Computed values

At the DFT (r2SCAN) level, eta-W<sub>3</sub>Mn<sub>3</sub>C shows a volume of 13 Å³/atom.

According to DFT (r2SCAN), orthorhombic AlEr$_{2}$Ni$_{2}$ in Immm, no. 71 has a volume of 18 Å³/atom.

At the r2SCAN+rVV10 level, Ca2(O2)F2 in C2/m shows a volume of 13 Å³/atom.

At the DFT (r2SCAN) level, La6OsO12 in R-3 shows a volume of 16 Å³/atom.

At the hybrid DFT (HSE06) level, monoclinic Mn$_{2}$O$_{8}$Ti$_{3}$ in C2/m, no. 12 shows a volume of 11 Å³/atom.

According to DFT (r2SCAN), monoclinic CaFeLaNiO$_{6}$ in Pc, no. 7 has a volume of 11 Å³/atom.

At the DFT (r2SCAN) level, AlSiSe in R-3m shows a volume of 24 Å³/atom.

According to rev-vdW-DF2, Pb6S5 in C2/m has a volume of 28 Å³/atom.

At the DFT (r2SCAN) level, tetragonal Ge$_{2}$Rh$_{2}$Tb in I4/mmm, no. 139 shows a volume of 17 Å³/atom. As measured, it has a volume of 17.43 Å³/atom (diffraction).

At the DFT (r2SCAN) level, orthorhombic Ni$_{4}$Si$_{4}$Zr$_{3}$ in Immm, no. 71 shows a volume of 14 Å³/atom.

According to DFT (r2SCAN), hexagonal As$_{7}$Cu$_{9}$Mn$_{3}$Sc$_{2}$ in P$\bar{6}$, no. 174 has a volume of 15 Å³/atom.

According to DFT (r2SCAN), cubic Au$_{7}$Ni in Fm$\bar{3}$m, no. 225 has a volume of 17 Å³/atom.

According to optB86b-vdW, monoclinic Cl$_{4}$Zr in P2/c, no. 13 has a volume of 27 Å³/atom. As measured, it has a volume of 27.82 Å³/atom (diffraction).

At the r2SCAN+rVV10 level, rhombohedral Se in R$\bar{3}$, no. 148 shows a volume of 27 Å³/atom. In experiments on it, the volume is 27.51 Å³/atom (diffraction).

According to DFT (r2SCAN), C1 La1 Na2 O7 P1 in P2<sub>1</sub>/m, #11 has a volume of 14 Å³/atom.

According to hybrid DFT (HSE06), tetragonal AgInSe$_{4}$Si in I$\bar{4}$, no. 82 has a volume of 28 Å³/atom.